Calculated properties

DFT-HSE06 predicts that rutile ruthenium oxide has a calculated band gap of 0.00 eV. In experiments on RuO2 (P42/mnm), the band gap is 0 eV (a metal, no gap). DFT-PBEsol gives ordered Ge0.5Si0.5O2 (space group P2_1) ((001) biaxial strain, ε = +1%) a calculated band gap of 4.21 eV. DFT-HSE06 predicts that Y2CdP2Br2 (space group R3m) (-0.75% biaxial strain in the (0001) plane) has a calculated band gap of 1.16 eV. DFT-PBEsol gives Cu6InSn (space group P4/mmm) (lattice parameters set to Ag6InSn values) a calculated band gap of 0.00 eV. GFN1-xTB (tight binding) gives boron arsenide (BAs) (space group Fmm2) a calculated band gap of 0.00 eV. As measured, BAs (cubic (zinc blende), F-43m) has a band gap of 1.82 eV (single crystal, 300 K, UV-visible absorption). B3LYP predicts that ScIn2AlO6 (space group R3) has a calculated band gap of 4.90 eV. DFT-PBEsol gives Co3NiGe4 (space group R3) (+1.6% biaxial strain in the (0001) plane) a calculated band gap of 0.00 eV. HSE06@PBE gives GeZrO4 (space group Pmmn) a calculated band gap of 2.79 eV. HSE06@PBE gives CdZnTe2 (space group P3m1) (+1.6% biaxial strain in the (0001) plane, other dimensions held) a calculated band gap of 1.57 eV. HSE06@PBE gives Zn3CdS2SeTe (space group Cm) a calculated band gap of 1.26 eV. DFT-HSE06 predicts that MgPbAs2 (space group P3m1) has a calculated band gap of 0.00 eV. PBE+D3(BJ) gives HfZrSnS6 (space group P3m1) ((0001) biaxial strain, ε = +0.75%) a calculated band gap of 0.81 eV. LDA (VWN) predicts that WTaSe2Te2 (space group P3m1) (under an applied pressure of 8 GPa) has a calculated band gap of 0.00 eV. DFT-r2SCAN gives a sheet of VPO3 (remark: doubtful) a calculated band gap of 0.26 eV. r2SCAN+rVV10 predicts that ordered W0.5Mo0.5S2 (space group P-6m2) has a calculated band gap of 0.99 eV. Measurements on W0.5Mo0.5S2 (alloy, P63/mmc) find a band gap of 1.4 eV (photoluminescence at ambient conditions). DFT-PBEsol predicts that ordered Hf0.5Zr0.5O2 (space group P-4m2) ((001) biaxial strain, ε = +3.6%) has a calculated band gap of 3.47 eV.